Computed values

Compound; Symmetry; System; measured; Method; Remark; Total magnetic moment per atom [Bohr magnetons per atom]
Li3Fe3PdO8; R-3m; -; -; GGA-PBEsol; -; 1.0
tetragonal Fe₄RhCo₃; P4/mmm, tetragonal; -; -; r²SCAN; -; 2.4
orthorhombic Rb₄Mg₃NiF₁₂; Cmmm, orthorhombic; -; -; r²SCAN; -; 0.1
orthorhombic Fe₇Co₅Ni₂; Cmmm, orthorhombic; +4.5% [100]/[001] shear strain; -; GGA-PBE; -; 2.1
orthorhombic Ag₂CoSnS₄; Fmm2, orthorhombic; -; -; GGA-PBEsol; -; 0.0
hexagonal CsNiCl₃; P6₃/mmc, hexagonal; +1.2% uniaxial strain parallel to [0001]; -; r²SCAN; -; 0.4
orthorhombic TiOHCl; Pmm2, orthorhombic; (001) plane strained biaxially by -1.6%; -; DFT-LDA; -; 0.1
orthorhombic Sr₄Fe₄O₁₁; Cmmm, orthorhombic; -3% uniaxial strain parallel to [001]; -; HSE; -; 0.9
cubic VGa₃; Pm-3n, cubic; -; -; r²SCAN+rVV10; not the ground state; 0.7
tetragonal EuPd₂Ge₂; P4/nmm, tetragonal; (110) plane strained biaxially by +1.5%; -; PW91; -; 1.4
monoclinic CrMn₂PO₇; Cm, monoclinic; -; -; r²SCAN; -; 1.0
monoclinic Li₃IrMn₂O₆; C2/m, monoclinic; -; -; r²SCAN; -; 0.7
tetragonal MnFePtNi₅; P4/mmm, tetragonal; (100) plane strained biaxially by -1%; -; optB88-vdW; -; 1.2
CdFeCoO4; Imma; -; -; r²SCAN; -; 0.0
hexagonal NaFeP₃O₉; P-6c2, hexagonal; -; -; PBE+U; -; 0.0
tetragonal VNbO₄; I-4m2, tetragonal; -; -; optB88-vdW; -; 0.3
tetragonal Mn₆ZnGeC₂; P4/mmm, tetragonal; +0.5% uniaxial strain parallel to [001]; -; DFT-LDA; -; 0.7
LiMnAsO4; I-4; -; -; GGA-PBEsol; -; 0.7
hexagonal MnCo₃; P-6m2, hexagonal; -; Co0.75Mn0.25 (alloy, Fm-3m): saturation moment per atom 0.5 μB (magnetisation); GGA-PBE; doubtful; 0.6
orthorhombic LiFe₅F₁₂; Cmmm, orthorhombic; -; -; r²SCAN; -; 0.3
KMnO2; I-4; on the lattice of KCoO2; -; GGA-PBE; -; 0.0
hexagonal Li₈VO₅F; P6₃, hexagonal; -; -; PBE+U; -; 0.1
tetragonal SrNi₂AuGe; P4/nmm, tetragonal; -; -; GGA-PBE; -; 0.0
franklinite (ZnFe₂O₄); -; magnetic ordering: ferromagnetic; -; GGA-PBEsol; doubtful; 1.1